Calculated properties

DFT (PBE) gives a (001)-oriented B1 silver(I) chloride surface (8.4 Å thick layer) an E_vac − E_CBM of 4.43 eV. In experiments on AgCl (Fm-3m), the electron affinity is 3 eV.
PBE0@PBE predicts that a (100)-oriented BiNaSSe surface (space group #31) (8.4 Å thick layer) has an E_vac − E_CBM of 3.49 eV.
hybrid DFT (HSE06) gives the (010) surface of SnGeTe2 (space group Cm) (4.3 Å film) an E_vac − E_CBM of 3.71 eV.
rev-vdW-DF2 gives a sheet of PbV2O6 (space group C2/m) (1 layer) an E_vac − E_CBM of 5.51 eV.
DFT (r2SCAN) gives a (100)-oriented ordered Sn0.25Si0.75 surface (space group #10) (slab thickness 11.4 Å, H-passivated) an E_vac − E_CBM of 3.86 eV.
DFT (PBE) predicts that a (10-10) slab of GaAs (gallium(III) arsenide) (around 10 angstroms thick, outermost arsenic swapped out for phosphorus) has an E_vac − E_CBM of 3.88 eV.
hybrid DFT (HSE06) gives the (110) surface of rock-salt CaTe (space group Fm-3m) (6.7 Å film) an E_vac − E_CBM of 2.67 eV. As measured, CaTe (Fm-3m) has an electron affinity of 3.53 eV (temperature dependence of conductivity and thermionic emission).
LAK predicts that a (11-20)-oriented PtCs2C2 surface (space group #164) (8.6 Å thick layer) has an E_vac − E_CBM of 1.50 eV.
vdW-DF-cx predicts that a (11-20)-oriented Bi2SrO6 surface (space group #162) (11.1 Å thick layer) has an E_vac − E_CBM of 6.09 eV.
HSE06@PBE gives the (111) surface plane of SrH2 (strontium dihydride) (space group #225) (6.8 Å thick layer) an E_vac − E_CBM of 1.85 eV.
PBE0@PBE gives the (11-20) surface of Cd2SeTe (space group P3m1) (4.4 Å film) an E_vac − E_CBM of 2.93 eV.
PBE+D3(BJ) predicts that a (11-20)-oriented Ga3As2Sb surface (space group #156) (4.1 Å thick layer) has an E_vac − E_CBM of 3.76 eV.
DFT (PBE) gives a (10-10)-oriented α-quartz silicon dioxide surface (11.6 Å thick layer) an E_vac − E_CBM of 5.04 eV. Measurements on SiO2 (phase not stated) find an electron affinity of 0.9 eV.
DFT (PBEsol) gives the (111) surface plane of vacancy-ordered double perovskite rubidium hexachlorotitanate(IV) (space group #225) (11.8 Å thick layer) an E_vac − E_CBM of 4.43 eV.
PW91 predicts that a (10-10)-oriented AlSc2N3 surface (space group #164) (10.8 Å thick layer) has an E_vac − E_CBM of 3.04 eV.
hybrid DFT (HSE06) gives a (110)-oriented gamma-cuprous bromide surface (space group #216) (4.0 Å thick layer) an E_vac − E_CBM of 2.75 eV.